DFT results

Compound, Space group, System, Theory, Remark, Result, experiment
V3Cu2 intermetallic, I4/mmm, -, r2SCAN meta-GGA, -, largest atomic magnetic moment 1.24 μB; μ_0M_s 0.00 T; magnitude of the spin polarisation of the Fermi-level density of states 0.00 %; energy advantage of parallel spin alignment over the best alternative arrangement -35 meV per magnetic atom, -
zincblende GaBi, -, (331)-oriented surface, r2SCAN+rVV10, -, specific surface energy 0.6 J/m2, -
Sc3MgC, Pm-3m, (100) surface, DFT-LDA, -, specific surface energy 1.2 J/m2, -
half-Heusler ZrCoBi, -, -, r2SCAN+rVV10, -, density 10.20 g/cm^3; formation energy with respect to competing phases -93 meV/atom; crystal binding energy relative to isolated atoms 4.94 eV per atom, -
V2GaC, P63/mmc, -, r2SCAN meta-GGA, -, minimum anti-site pair energy 3.41 eV, -
Zr2N2S, P6_3/mmc, -, G0W0 with the Wannier-Mott model (from r2SCAN), with the binding by the Wannier-Mott model, lowest direct excitonic transition energy from G₀W₀ and the Bethe–Salpeter equation 2.55 eV, -
Ti3NbC2 (titanium niobium carbide), R-3m, dilute H solute, r2SCAN meta-GGA, -, heat of solution of hydrogen on the carbon sublattice -0.48 eV; heat of solution of hydrogen on the carbon sublattice at the solubility limit 0.48 eV; volume change per H atom substituting for C -3.5 Å³, -
Ge2As2Te5, P-3m1, -, HSE06 hybrid DFT, -, calculated Eg^dir 0.60 eV; calculated band gap including spin-orbit coupling 0.39 eV, -
PbGeTeO6, P312, -, r2SCAN+rVV10, -, density 6.85 g/cm^3; formation energy with respect to competing phases -16 meV/atom; crystal binding energy relative to isolated atoms 4.47 eV per atom, -
ordered TiGe1.5Si0.5, Pmma, Co_i defect, GGA-PBEsol, -, binding energy of a single interstitial Co atom -0.16 eV; relaxation volume Ω_rel of an interstitial cobalt atom 12.6 Å³; change in total magnetization of the cell upon insertion of one Co atom 0.00 μB, -
NdMnSi2 (neodymium manganese silicide), Cmcm, -, r2SCAN+rVV10, 4f moments left out, net magnetic moment μ 0.0 μ_B/atom, "saturation moment per atom 1.025 μB (powder, 4.2 K, magnetisation extrapolated to infinite field)"
Sr2Ag3In, Cm, -, r2SCAN meta-GGA, -, enthalpy of formation -0.3 eV per atom, -